Simulation summary

* tetragonal LiCuS (P42/mmc): PBE volume 14.6 Å³ per atom
* hexagonal NbReSe2Te2 (P-6m2), at a pressure of 3 GPa: PBE+D3(BJ) volume 21.3 Å³ per atom
* CdMnO2 (P3m1): PET-OMat-S (machine-learned potential) volume 15.7 Å³ per atom
* Mg7Li (P-6m2), -1% biaxial strain in the (0001) plane: vdW-DF-C09 volume 21.7 Å³ per atom
* tetragonal CuGaS2 (copper thiogallate) (P4/mmm), uniaxial strain ε = +3% along [001]: LDA volume 15.2 Å³ per atom [experiment: unstrained CuGaS2 (I-42d): volume = 18.75 Å³/atom (diffraction)]
* tetragonal CeAlSn (I41md), biaxial ε_∥ = -2.4%, (001) plane: PBEsol volume 24.2 Å³ per atom
* periclase (magnesium monoxide), biaxial ε_∥ = +1.6%, (111) plane: PBE volume 9.8 Å³ per atom [experiment: unstrained MgO (Fm-3m): volume = 9.34 Å³/atom (300 K, diffraction)]
* orthorhombic ordered LiCl0.75Br0.25 (Cmmm): PET-OMAD-S (machine-learned potential) volume 17.2 Å³ per atom
* Be2MnCo (Fm-3m): PBEsol volume 9.0 Å³ per atom
* cubic Ba2ZnSeO6 (Fm-3m): MACE-MPA-0 (machine-learned potential) volume 13.3 Å³ per atom
* monoclinic TiSnS2Se2 (Cm): PBE volume 24.3 Å³ per atom
* Mo2Ru3 (P-3m1), at 10 GPa: PBEsol volume 13.8 Å³ per atom
* tetragonal Li2PdBr4 (lithium tetrabromopalladate) (P4/mmm): r2SCAN volume 26.2 Å³ per atom
* Hf2TiMoSi2 (P21/m), +2.4% biaxial strain in the (010) plane: PBE volume 17.3 Å³ per atom
* monoclinic AlBi2FeO6 (C2/m): vdW-DF-cx volume 11.1 Å³ per atom
* CoAgAl2 (P4/mmm), -3.6% biaxial strain in the (001) plane: PET-OMat-S (machine-learned potential) volume 13.9 Å³ per atom
* trigonal CuSnPbBr6 (P312), at a pressure of 8 GPa: r2SCAN volume 25.7 Å³ per atom
* α-cristobalite SiO2 (P43212): PBEsol (remark: doubtful) volume 14.6 Å³ per atom [experiment: volume = 14.35 Å³/atom (diffraction)]
* Bi8Te9 (R-3m), +1% biaxial strain in the (0001) plane: PET-OMAD-S+D3(BJ) (machine-learned potential) volume 31.8 Å³ per atom [experiment: unstrained Bi8Te9 (R-3m): volume = 34.02 Å³/atom (diffraction)]
* tetragonal Nb2RuPt (P4/mmm): r2SCAN volume 16.0 Å³ per atom
* HfTiO4 (I-4m2): PBE volume 12.9 Å³ per atom
* C15 LaNi2 (Fd-3m): PBE volume 16.7 Å³ per atom [experiment: volume = 15.86 Å³/atom (diffraction)]
* rhombohedral Cu2Cd3P10 (R3m), uniaxial strain ε = -1% along [1-100]: PBEsol volume 18.8 Å³ per atom
* orthorhombic Pb7SnS4Se4 (Cmmm), biaxial ε_∥ = -1%, (100) plane: PBEsol volume 26.5 Å³ per atom